Compound, Symmetry, Method, Volume [Å³/atom], lab value
tetragonal LiCd₂GaSe₄, I4̄2m, r2SCAN meta-GGA, 26.1, -
Cu3AsS4, Fmm2, DFT (PBEsol), 17.8, Cu3AsS4 (Pmn21): volume = 18.27 Å³/atom (diffraction)
orthorhombic Na₂SnI₃Cl, Amm2, r2SCAN meta-GGA, 36.0, -
MgPb2S3, P-3m1, PET-MAD-S 1.6 (machine-learned potential), 23.6, -
CuIn2AsTe2, F222, optB88-vdW, 31.0, -
tetragonal ordered ZrSe₀.₇₅S₀.₂₅, I4mm, DFT (PBEsol), 19.2, -
AuAg2In, I-4m2, r2SCAN meta-GGA, 18.3, -
Rb2CdZn2O4, C2/m, DFT (PBEsol), 15.8, -
hcp Ba, P63/mmc, r2SCAN meta-GGA, 66.0, "Ba (Im-3m): volume = 62.50 Å³/atom (5 K, diffraction)"
tetragonal Sr₄ZnIn, P4/mmm, SevenNet-0 (machine-learned potential), 39.9, -
hexagonal MgGa₂, P6₃/mmc, r2SCAN meta-GGA, 18.4, volume = 19.01 Å³/atom (diffraction)
hexagonal Ba₃AlN₃, P6₃/m, DFT (PBEsol), 22.3, -